Simulation summary

At the SevenNet-0 (machine-learned potential) level, Li3VSSe3 [R3m, No. 160] shows a bulk modulus of 13 GPa.

At the r²SCAN+D3(BJ)-ATM+SOC level, Ti2HfMoC4 [C2/m] shows a theoretical band gap of 0.00 eV.

At the PBEsol level, NdMgPO [R-3m] shows a volume of 18.3 Å³/atom.

At the EAM (force field) level, CoNi5Al [I4mm, No. 107] (remark: doubtful: it relaxed to a cell whose proportions differ from the given one's by over 8%) shows a volume of 11.6 Å³/atom.

At the r2SCAN level, D022 TaPd3 [I4/mmm, No. 139] (+2.4% uniaxial strain along [100]) shows a volume of 15.3 Å³/atom. Experiment gives unstrained TaPd3 (I4/mmm) a volume of 15.01 Å³/atom (diffraction).

According to SCAN, NiTe2 [Pa-3] has a theoretical band gap of 0.00 eV. In experiments on NiTe2 (P-3m1), the band gap is 0 eV (a metal, no gap).

At the SevenNet-0 (machine-learned potential) level, Nb4W2RhCu [R-3m, No. 166] shows a bulk modulus of 200 GPa.

According to PBEsol, ordered Cd0.875Hg0.125S0.75Se0.25 [P3m1, No. 156] has a formation energy of -0.55 eV/atom.

At the PBEsol+SOC level, Cs3FeSe4 [I4/mmm, No. 139] (remark: not the ground state) shows a density of states within about 0.2 eV of the Fermi level of 0.775 states/eV per atom, a largest spin moment on one atom of 2.801 μB and a largest orbital moment on one atom, in size of 0.072 μB.

At the LDA level, Ag3Al5 [Pmmm, No. 47] shows a theoretical band gap of 0.00 eV.

At the PET-MAD-S 1.6 (machine-learned potential) level, GaAl6N4As3 [R3m, No. 160] shows a lowest optical phonon at the zone centre (negative if imaginary) of 46.97 cm⁻¹.

According to LDA, mercurous iodide [I4/mmm, No. 139] (at 2 GPa) has a hole mass (harmonic mean over directions) of 0.374 m_e.